{"formula": "CeOs3B2", "sg": "#191", "xc": "RPBE", "remark": "−1.00 eV and −1.24 eV on other faces", "nitrogen adsorption energy calculated with the RPBE functional [eV]": -1.66}
{"formula": "Ti8Sn", "sg": "I4/mmm", "xc": "r²SCAN+rVV10", "elongation of the crystal's equilibrium form": 1.1, "flatness of the equilibrium crystal habit": 1, "area-averaged γ of the equilibrium crystal shape (ECS) [J/m²]": 1.971, "formation energy of a 5 nm nanoparticle [eV per atom]": 0.153, "particle sphericity from the Wulff construction": 0.94}
{"formula": "TaTe4", "sg": "#124", "case": "(210)-oriented surface", "xc": "DFT (PBEsol)", "electron work function [eV]": 4.2}
{"formula": "NaFeSnO4", "sg": "#26", "xc": "r²SCAN+U", "mass density [g cm⁻³]": 5.50, "ΔE vs. competing phases [meV per atom]": 13}
{"formula": "Ca2Ni6P3", "sg": "#189", "xc": "DFT (r2SCAN)", "calculated band gap [eV]": 0.0}
{"formula": "KAu3In4", "sg": "#62", "xc": "DFT (r2SCAN)", "magnetization M [μB per atom]": 0.0}
{"formula": "KCd2Sb2", "sg": "#139", "case": "(001)-oriented surface", "xc": "r²SCAN+rVV10", "electron work function [eV]": 3.0}
{"formula": "monoclinic ZrO2", "sg": "P21/c", "xc": "DFT (r2SCAN)", "calculated smallest direct band-gap energy Eg,dir [eV]": 4.19, "experimental value": "smallest direct gap 5.3 eV (monoclinic, electron energy loss spectroscopy)"}